r²SCAN gives As4 Ba3 Bi1 (No. 71) (+2.25% [001] uniaxial strain) a volume of 34.2 Å³ per atom.

r²SCAN gives Co1 P1 Ta1 (No. 62) a volume of 12.5 Å³ per atom.

r²SCAN-L predicts that Mo (Im-3m) (-0.75% biaxial strain in the (111) plane) has a volume of 15.7 Å³ per atom. When unstrained Mo (Im-3m) is measured, the volume is 15.59 Å³/atom (diffraction).

r²SCAN predicts that MgMnGe (P4/nmm) (remark: doubtful) has a volume of 17.5 Å³ per atom. As measured, it has a volume of 17.14 Å³/atom (diffraction).